compound	symmetry	system	functional	remark	result	experimental value
ordered W0.25Mo0.75S2	Pmm2, no. 25	-	PBE	-	calculated widest gap in the density of states around EF 0.757 eV; calculated energy of the lowest unoccupied state relative to the highest occupied state 0.757 eV	-
spinel zinc indate	Fd-3m, no. 227	-	PBEsol	-	calculated widest gap in the density of states around EF 1.274 eV; calculated energy of the lowest unoccupied state relative to the highest occupied state 1.274 eV	-
silicon(IV) oxide (SiO2)	P6322, no. 182	-	revPBE+D3	-	calculated widest gap in the density of states around EF 5.666 eV; calculated energy of the lowest unoccupied state relative to the highest occupied state 5.666 eV	SiO2 (phase not stated): band gap = 8.8 eV (approximate value)
MgZn2S2Se	P3m1	under +1.5% of biaxial strain in the (0001) plane (on the ordered crystal's own axes)	RPBE	-	calculated widest gap in the density of states around EF 1.746 eV; calculated energy of the lowest unoccupied state relative to the highest occupied state 1.746 eV	-
GeSiN2O	Cm, no. 8	V_Ge^{0} center, supercell of 30 atoms	HSE06@PBE	-	calculated widest gap in the density of states around EF 2.479 eV; calculated energy of the lowest unoccupied state relative to the highest occupied state 0.754 eV; M_tot per cell 4 μB; highest spin moment of any atom 0.385 μB	-
KAg3Se2	C2/m	-	rSCAN	-	calculated widest gap in the density of states around EF 0.273 eV; calculated energy of the lowest unoccupied state relative to the highest occupied state 0.273 eV	band gap = 1.0 eV (powder, UV-vis spectroscopy)
BaLaGaO4	P212121	Al substituting for Ga, 1 in 4	PBEsol	-	calculated widest gap in the density of states around EF 3.921 eV; calculated energy of the lowest unoccupied state relative to the highest occupied state 3.921 eV	-
GaScAl2O6	R3, no. 146	V_Al^{0} center (site 1 of 2), supercell of 40 atoms	PBE	-	calculated widest gap in the density of states around EF 4.328 eV; calculated energy of the lowest unoccupied state relative to the highest occupied state 0.000 eV	-
ordered Sr0.5Ba0.5F2	P4/mmm, no. 123	Ba_Sr^{0} center, supercell of 24 atoms	HSE06@PBE	-	calculated widest gap in the density of states around EF 8.603 eV; calculated energy of the lowest unoccupied state relative to the highest occupied state 8.603 eV	-
Cd2SnGeO6	R3, no. 146	-	HSE06	-	calculated widest gap in the density of states around EF 2.636 eV; calculated energy of the lowest unoccupied state relative to the highest occupied state 2.636 eV	-
ordered Ge0.25Si0.75O2	Immm, no. 71	V_Si^{0} center (site 1 of 2), supercell of 36 atoms	PBE	doubtful	calculated widest gap in the density of states around EF 3.522 eV	-
Ga3PO7	R3m, no. 160	O_i^{0} center, supercell of 33 atoms	LDA	-	calculated widest gap in the density of states around EF 2.251 eV; calculated energy of the lowest unoccupied state relative to the highest occupied state 2.251 eV	-